Calculations on KPH2S4 [Fdd2] with r2SCAN+rVV10 yield a volume of 22 Å³/atom. With DFT-HSE06, we obtain for NaAlF4 (sodium tetrafluoroaluminate) [#63] a calculated Eg^dir of 9.19 eV. With Boltzmann equation in r2SCAN, we obtain for scandium aluminate perovskite [#62] (temperature: 300, grain: 20) an orientation-averaged phonon thermal conductivity at 300 K from r²SCAN Boltzmann transport calculations of 12.09 W/(m·K), a lattice thermal conductivity along the least conductive direction at 300 K (BTE, r2SCAN) of 11.29 W/(m·K), a κph anisotropy ratio (max/min, 300 K, r2SCAN-BTE) of 1.17, a r2SCAN BTE mode-averaged phonon linewidth normalized by frequency at 300 K of 1.2 %, a proportion of κL due to wave-like phonon tunnelling at 300 K (Boltzmann equation, r2SCAN) of 5 % and a r2SCAN lattice thermal conductivity at 300 K for a grain size of 20 nm of 5.2 W/(m·K). With r2SCAN+rVV10, we obtain for rubidium calcium iodide (RbCaI3) [#148] a K0 of 13 GPa. With r2SCAN+D4, we obtain for Bi2Te3 (bismuth telluride) [#164] a crystallographic density Dx of 7.38 g/cm³ and an energy relative to competing phases of -60 meV/atom. Experimentally, Bi2Te3 (rhombohedral, R-3m) has a density of 7.7 g/cm³ (293 K). Calculations on Br2Ga3SbSe2 [#44] with DD-r2SCANH with spin-orbit coupling yield a calculated Eg of 2.1 eV. Calculations on Cu2Se3Si [#44] with DFT-r2SCAN yield a magnetic moment of 0.0 μB per atom. With r2SCAN+rVV10, we obtain for the La-Pt compound LaPt3 [#221] a magnetic moment of 0.0 μB per atom. With r2SCAN+rVV10, we obtain for Na2OPS2 [#12] an E_form of -1.4 eV atom⁻¹. With optB86b-vdW, we obtain for Pd3W4Se4S10 [C2] a calculated Eg of 0.4 eV. Calculations on Cu2Zr5Te12 [P-3m1] with DFT-PBEsol yield a volume of 28 Å³/atom. Calculations on BaAsH [Cmcm] with DFT-PBEsol yield a clean-limit coherence length of 96 nm, a λ⟨ω²⟩ of 669 meV², a spread of SC gap Δ(k) over the FS of 84 %, a clean-limit London penetration depth of 102 nm and an ω_log of 12.2 meV. With optB86b-vdW, we obtain for TaS2 [R3m] a crystallographic density Dx of 7.09 g/cm³, an energy relative to competing phases of 10 meV/atom and a density of states at the Fermi level of 0.54 per eV per atom. In experiments on TaS2 (hexagonal), the density is 6.86 g/cm³ (298 K). Calculations on K2Se3 (potassium triselenide) [#36] with an optimally tuned hybrid (PBE-based, with a spin-orbit correction) yield a calculated optimally tuned hybrid-functional separation between the lowest direct gap and the fundamental gap of 0.09 eV. Calculations on gold indium chloride (AuInCl4) [#15] with r2SCAN+rVV10 (remark: without LO-TO splitting) yield a highest optical phonon frequency at Γ of 323 cm⁻¹. Calculations on lanthanum titanium oxide (La4Ti3O12) [#148] with DFT-r2SCAN yield an ion-clamped dielectric constant of 5.50, a min ω_opt(Γ) of 86 cm⁻¹, a top of the phonon spectrum at Γ with the LO–TO correction applied of 756 cm⁻¹, a wavenumber of the lowest infrared-active vibration of 94 cm⁻¹ and a static birefringence of 1.10. Calculations on hafnium indium hydride (Hf3InH2) [#40] with r2SCAN+rVV10 yield a volume of 15 Å³/atom. With r2SCAN+rVV10, we obtain for SbTeI (antimony telluroiodide) [#216] an E_form of -0.2 eV atom⁻¹. Experiment gives SbTeI (C2/m) a formation enthalpy of -55.9 kJ/mol (at 298 K, by electromotive force measurements). With DFT-r2SCAN, we obtain for CCl2O3 [#38] a Cl EFG Vzz of 61.91 10²¹ V/m², a Cl quadrupolar asymmetry parameter ηQ of 0.06, a ³⁵Cl NQR frequency of 61.19 MHz and a magnitude of the quadrupole coupling constant (QCC) of ³⁵Cl of 122.31 MHz. With DFT-r2SCAN, we obtain for CaAg10P2 [I4/mmm] an electron-phonon resistivity at 300 K of 11 μΩ-cm. Calculations on BaPd2Si2 [I4/mmm] with DFT-r2SCAN yield a magnetic moment of 0.0 μB per atom. Calculations on cesium copper zirconium sulfide (CsCuZrS3) [#63] with DFT-r2SCAN yield an ion-clamped dielectric constant of 6.88, a min ω_opt(Γ) of 47 cm⁻¹, a top of the phonon spectrum at Γ with the LO–TO correction applied of 341 cm⁻¹ and a mean infrared-active phonon frequency of 77 cm⁻¹. Calculations on KLiGa2Sb2 [P3m1] with DFT-HSE06 yield a calculated Eg of 0.8 eV. Calculations on lithium copper hafnium sulfide (LiCuHfS3) [#36] with DFT-r2SCAN yield a crystallographic density Dx of 5.42 g/cm³, an energy relative to competing phases of 67 meV/atom and a cohesive energy per atom of 4.76 eV atom⁻¹.